DFT results

compound & symmetry & functional & Ni spin magnetic moment m_s [μ_B] & experimental value \\
\hline
NiTa2O6 & P42/mnm & BLYP & 1.55 & ordered moment 1.93 μB (for Ni, at 2 K, by neutron diffraction, on a powder) \\
tetragonal trinickel phosphide & I-4, #82 & HSEsol & 0.77 & - \\